{"compound": "CdZnTe2", "space_group": "P-4m2", "system": "Sb substituting for Cd, 1 in 8", "method": "DFT-PBE", "calculated widest gap near the Fermi level [eV]": 0.720, "calculated gap between filled and empty levels [eV]": 0.000}
{"compound": "orthorhombic ordered AlP₀.₂₅As₀.₇₅", "space_group": "Amm2", "method": "PBE+D3(BJ)", "calculated widest gap near the Fermi level [eV]": 1.296, "calculated gap between filled and empty levels [eV]": 1.296}
{"compound": "α-ScHO2", "space_group": "Pnma", "method": "hybrid DFT (HSE06)", "calculated widest gap near the Fermi level [eV]": 6.521, "calculated gap between filled and empty levels [eV]": 6.521}
{"compound": "Ag2Ta8O21", "space_group": "C2/m", "method": "HSE06@PBE", "calculated widest gap near the Fermi level [eV]": 4.242, "calculated gap between filled and empty levels [eV]": 4.242}
{"compound": "GaScO3", "space_group": "Cm", "system": "neutral O vacancy (next to 1 Ga and 2 Sc), 30-atom cell", "method": "PBE0+D3(BJ)-ATM", "calculated widest gap near the Fermi level [eV]": 3.578, "calculated gap between filled and empty levels [eV]": 3.578}
{"compound": "orthorhombic tridymite (SiO₂)", "space_group": "C222₁", "system": "substitutional Al impurity at the Si site (Al_Si), 1 in every 12 substituted", "method": "hybrid DFT (HSE06)", "calculated widest gap near the Fermi level [eV]": 6.549, "calculated gap between filled and empty levels [eV]": 0.308, "net spin moment of the cell [μB]": 1, "largest spin moment on one atom [μB]": 0.235, "measured": "undoped SiO2 (phase not stated): band gap 9.0 eV (indirect)"}
{"compound": "MgCoGeO4", "space_group": "Imma", "system": "Sn substituting for Ge, 1 in 4", "method": "hybrid DFT (HSE06)", "remark": "doubtful", "calculated widest gap near the Fermi level [eV]": 3.133}
{"compound": "Al5BN6", "space_group": "R3", "method": "DFT-PBEsol", "calculated widest gap near the Fermi level [eV]": 4.296, "calculated gap between filled and empty levels [eV]": 4.296}
{"compound": "cubic SnBaO₃", "space_group": "Pm3̄m", "method": "HSE06@PBE", "calculated widest gap near the Fermi level [eV]": 2.067, "calculated gap between filled and empty levels [eV]": 2.067, "measured": "band gap 3.15 eV (powder, diffuse reflectance)"}
{"compound": "LaY3O6", "space_group": "P3m1", "method": "hybrid DFT (HSE06)", "calculated widest gap near the Fermi level [eV]": 5.570, "calculated gap between filled and empty levels [eV]": 5.570}
{"compound": "trigonal ZrHfS₃Se", "space_group": "P3m1", "method": "HSEsol", "calculated widest gap near the Fermi level [eV]": 1.067, "calculated gap between filled and empty levels [eV]": 1.067}
{"compound": "Zn2STe", "space_group": "R3m", "system": "neutral S vacancy, 28-atom cell", "method": "PBE+D4", "calculated widest gap near the Fermi level [eV]": 0.903, "calculated gap between filled and empty levels [eV]": 0.903, "measured": "undoped ZnS0.5Te0.5 (alloy): band gap 2.36 eV"}